Computed values

[r²SCAN+SOC] BaScPd2Ga2 (space group P-3m1): atomic volume = 22 Å³/atom
[PET-MAD-S 1.6 (machine-learned potential)] tetragonal InSn2Y (space group P4/mmm, tetragonal): atomic volume = 25 Å³/atom
[r²SCAN] trigonal Al2In4PSb5 (space group P3m1, trigonal), +3% (0001) biaxial strain: atomic volume = 33 Å³/atom
[HSE06] Hf2CuSn (space group P4/mmm): atomic volume = 19 Å³/atom
[HSE06] orthorhombic Cu2S3Si (space group Cmc2_1, orthorhombic): atomic volume = 18 Å³/atom
[LDA] orthorhombic CsLi2Sb (space group Pmmn, orthorhombic): atomic volume = 29 Å³/atom
[optPBE-vdW] rhombohedral CaClCsS (space group R3m, rhombohedral): atomic volume = 31 Å³/atom
[r²SCAN+SOC] orthorhombic LiNaTe (space group Pnma, orthorhombic): atomic volume = 25 Å³/atom [measured: volume = 25.07 Å³/atom (diffraction)]